Simulation summary

KBa₂GdO₄ (space group P4̄2₁c); r²SCAN+rVV10; V/N 20.9 Å3/atom
CaBeGe (space group P6̄m2); r2SCAN; V/N 19.5 Å3/atom
BaLaAgSe₃ (space group Cmcm); r2SCAN; V/N 29.2 Å3/atom
CuScS₂ (space group R3m); r2SCAN; V/N 19.8 Å3/atom; vs experiment: CuScS2 (P3m1): volume 18.40 Å³/atom (diffraction)
antiperovskite Ca₃PN (space group Pnma); r²SCANh; V/N 20.9 Å3/atom; vs experiment: Ca3PN (Pm-3m): volume 21.16 Å³/atom (diffraction)
KVF3 (space group Pm-3m); PBE; V/N 14.5 Å3/atom
TiMn₂Pt (space group F4̄3m); PBE; V/N 13.9 Å3/atom
Zr₅ZnSb₃ (space group P6₃/mcm); r²SCAN+rVV10; V/N 20.8 Å3/atom
NaSr₄B₃N₆ (space group Im3̄m); PBE; V/N 15.6 Å3/atom; vs experiment: volume 15.48 Å³/atom (diffraction)
Ag₂GeTe₃ (space group Cc); r²SCAN+rVV10; V/N 30.5 Å3/atom
Cu₂GeS₃ (space group P3₁); r2SCAN; V/N 18.3 Å3/atom
GeNb₂O₆ (space group C2/c); r2SCAN; V/N 12.7 Å3/atom
simmonsite (Na₂LiAlF₆); r²SCAN+rVV10; V/N 10.1 Å3/atom; vs experiment: volume 10.63 Å³/atom (293 K, diffraction)
ZnCoF₅ (space group C2/c); r²SCAN+U; V/N 12.1 Å3/atom
ScUO₄ (space group C2/c); r2SCAN; V/N 12.2 Å3/atom
SnBr₂ (space group P4₃22); r²SCAN+rVV10; V/N 35.4 Å3/atom